w-boron nitride, (11-20)-plane biaxial strain: +1% by DFT-r2SCAN → lowest q = 0 optical phonon frequency ν_opt (minus sign if imaginary) 482.7 1/cm, direction-averaged lattice contribution to the thermal conductivity at 300 K 586.1 W m⁻¹ K⁻¹, phonon thermal conductivity perpendicular to the c-axis at 300 K 602.1 W m⁻¹ K⁻¹, lattice thermal conductivity parallel to c (300 K) 554.0 W m⁻¹ K⁻¹, Tr(κ_L)/3 at 300 K with zero isotopic mass variance 1160 W m⁻¹ K⁻¹ [observed: unstrained BN (h-BN, P63/mmc): thermal conductivity = 602 W/(m K) (in the basal plane, 298 K, trilayer, uncertainty 247); unstrained BN (hexagonal, P63/mmc): thermal conductivity = 3 W/(m K) (along c, approximate value); unstrained BN (phase not stated): thermal conductivity = 60 W/(m K) (ceramic, 298 to 373 K)]
Sr-Rh compound Sr2Rh (space group Fm-3m) by DFT-HSE06 (remark: without LO-TO splitting) → maximum zone-center phonon frequency (no LO-TO splitting) 124 1/cm
gamma-InSe (space group R3m) by r2SCAN+D4 → average volume per atom 29.8 Å³ per atom
Mg2SnSiN4 (space group I-42m), -4.5% uniaxial strain along [100], other dimensions held by DFT-r2SCAN → theoretical E_g^dir 2.650 eV
Mo-Pt-Ni compound Mo2Pt3Ni (space group P-6m2) by DFT-PBEsol → formation energy from the elements -0.14 eV per atom
silicon diselenide (SiSe2) (space group C222_1) by DFT-PBEsol → average volume per atom 27.9 Å³ per atom [observed: SiSe2 (Ibam): volume = 28.25 Å³/atom (diffraction)]
Li2AgAuSnS4 (space group I222) by DFT-PBEsol (remark: without LO-TO splitting) → maximum zone-center phonon frequency (no LO-TO splitting) 380 1/cm
2H-barium nickelate (space group P6_3/mmc), (0001)-plane biaxial strain: +2% by DFT-PBEsol → energy relative to the unstrained structure 6.766 meV per atom, half-trace of the in-plane stress tensor (compression negative) 4.019 GPa
magnesium zinc oxide (Mg2ZnO3) (space group Immm), external pressure of 4 GPa by DFT-HSE06 → theoretical E_g 4.89 eV
Cu2In3 (space group P-3m1) by PBEsol+D3(BJ) → theoretical E_g 0.00 eV
sodium azide (NaN3) (space group R-3m) by DFT-HSE06 → average volume per atom 14.9 Å³ per atom
scandium titanium phosphide (ScTiP2) (space group P4/mmm) by r2SCAN+SOC → formation energy from the elements -1.42 eV per atom
chromium iron scandium nitride (CrFe2ScN) (space group P4/mmm), fixed MoFe2ScN cell by DFT-HSE06 → theoretical E_g 0.00 eV
MnP-type nickel monosilicide (space group Pnma) by DFT-PBEsol → density of states within about 0.2 eV of the Fermi energy 0.257 states/eV per atom
potassium beryllium phosphide (KBeP) (space group P-6m2) by DFT-HSE06 → elastic constant C33 82.20 GPa, elastic constant C44 20.77 GPa, ν_H 0.198, polycrystalline longitudinal sound velocity 6.795 km/s, polycrystalline transverse sound velocity 4.169 km/s, Debye temperature from elastic constants 498.5 K
As1 Ge2 Mg2 P3 (space group C2) by DFT-PBEsol (remark: doubtful) → mean electronic dielectric constant ε_∞ 10.30, directionally averaged long-wavelength refractive index 3.209
Ti-Ta-Nb compound TiTa3Nb4 (space group P4/mmm) by DFT-PBEsol → intrinsic resistivity at 300 K 29.9 μΩ-cm
Ge1 Si6 Sn1 (space group R3m) by DFT-PBEsol → average volume per atom 21.9 Å³ per atom
Ta-W-Ru compound Ta2WRu3 (space group Amm2) by PET-MAD-S 1.6 (machine-learned potential) → Hill-averaged shear modulus G_H 46.25 GPa, Young's modulus E in the Hill approximation 130.6 GPa, ν_H 0.412, polycrystalline longitudinal sound velocity 4.510 km/s, polycrystalline transverse sound velocity 1.748 km/s, Debye temperature from elastic constants 236.5 K
rubidium yttrium indium iodide (RbYIn2I6) (space group R3) by DFT-r2SCAN → Debye temperature from elastic constants 62.28 K
Ta-Pt compound TaPt (space group P4/mmm) by DFT-PBEsol → Debye temperature from elastic constants 340.9 K
potassium lead tin arsenide (K2PbSnAs2) (space group P3m1) by DFT (LDA) (remark: without LO-TO splitting) → maximum zone-center phonon frequency (no LO-TO splitting) 216 1/cm
Ru6GeSi2 (space group P-62m) by DFT-PBEsol → lowest q = 0 optical phonon frequency ν_opt (minus sign if imaginary) 75.22 1/cm, 300 K lattice-scattering resistivity in the basal plane 224.2 μΩ-cm, ρ_c (phonon-limited, 300 K) 87.32 μΩ-cm, electron-phonon interaction constant lambda 0.666, mean free path l_e of conduction electrons at 300 K 2.158 nm
Cd3 Hg1 S2 Se2 (space group R3m), (10-10)-plane biaxial strain: +3% by DFT-r2SCAN (remark: without LO-TO splitting) → maximum zone-center phonon frequency (no LO-TO splitting) 272 1/cm